Computed values

Crystal	Symmetry	System	Functional	Remark	Volume [Å³ per atom]	measured
HfTiSnS6	R-3	+2.25% uniaxial strain along [11-20]	HSE06+D3	-	22.4	-
Ba4Zr4O11	Amm2	-	r2SCAN	-	15.7	-
Cd2AlO4	I4/mmm	-	SevenNet-l3i5 (machine-learned potential)	-	11.6	-
CsMg2Pb2As3	Pmmm	-	r2SCAN	-	31.6	-
AgAlSiTe2Se2	C2	C2 order with 100% unlike pairs	PET-OMAD-S (machine-learned potential)	-	26.7	-
Ga2ScAl3N4P2	Cm	+1% biaxial strain in the (001) plane	MACE-MPA-0 (machine-learned potential)	-	14.9	-
Ga3TeSe2	C2/m	-	HSE06+D3	-	27.2	-
Hf2Pt2GaBi	Cm	-	PBEsol	-	20.6	-
Lu4PAsSb2	P2/m	-	PBEsol	-	23.9	-
Nb3Ir	Pm-3n	+1% uniaxial strain along [111]	r2SCAN	-	17.1	unstrained Nb3Ir (Pm-3n): volume = 16.92 Å³/atom (diffraction)
Sc4AsSe4	C2/m	-	r2SCAN	-	22.5	-
Pt4FeZn3	I4/mmm	-	r2SCAN	-	14.2	-
CsYMnCl6	P-31c	-	HSE06	-	34.6	-
W2Ru7Pt	P3m1	-	PBEsol	-	14.0	-
PuSi2	P6/mmm	-	HSE06	not the ground state	19.0	PuSi2 (I41/amd): volume = 17.99 Å³/atom (diffraction)
Ru2PdNi3GeSi2	Ama2	at 6 GPa	r2SCAN	-	12.1	-
Ag4Mg5Al	P4/mmm	-	PBEsol	-	18.0	-
ErFeC2	Amm2	-	SevenNet-0 (machine-learned potential)	-	12.0	-
Nb3W4Mo	P4/mmm	-2% uniaxial strain along [110]	r2SCAN	-	16.5	-
MnPd8	I4/mmm	spins ferromagnetic	PBEsol	-	14.4	-
B2 IrAl	Pm-3m	at 4 GPa	revTPSS	-	13.2	-
Cd5Ir6Al	Immm	-	HSE06	-	16.0	-
ScTi5N6	C2/m	at 8 GPa	GFN1-xTB (tight binding)	-	8.9	-
L12 Pd3Sn	Pm-3m	-3% biaxial strain in the (111) plane	r2SCAN	-	15.6	unstrained Pd3Sn (Pm-3m): volume = 15.61 Å³/atom (diffraction)